First-principles data

Tb<sub>3</sub>Ni<sub>4</sub>Cd<sub>2</sub> [Amm2]; r2SCAN meta-GGA (remark: 4f moments left out); magnetic moment: 0.00 Bohr magnetons per atom
cubic CsHgCl3 [Pm-3m]; HSE06 hybrid DFT; theoretical E<sub>g</sub>: 0.50 eV
Ra<sub>2</sub>Ca(O<sub>2</sub>)<sub>3</sub> [C2/c]; HSE06 hybrid DFT; theoretical E<sub>g</sub>: 3.90 eV
BaSrZnCl<sub>6</sub> [P2<sub>1</sub>]; a hybrid's calculation of manganese's light (HSE06 ΔSCF on r2SCAN+U's structure, scaled to measurement); luminescence energy of divalent manganese: 1.80 eV
(0 0 1)-oriented CsPt<sub>2</sub>P<sub>2</sub> surface [I4/mmm]; DFT (PBE) (remark: perhaps lowered by a distortion); surface energy σ: 0.25 J/m^2
(0 1 1)-oriented Lu<sub>2</sub>YON<sub>2</sub> surface [Immm]; DFT (PBE); surface energy σ: 1.38 J/m^2
Li<sub>2</sub>Ca<sub>3</sub>S<sub>4</sub> [R-3m]; HSE06 hybrid DFT; theoretical direct band gap: 4.57 eV
WOs2 [Cmcm]; r2SCAN meta-GGA; atomic volume: 14.7 Å³/atom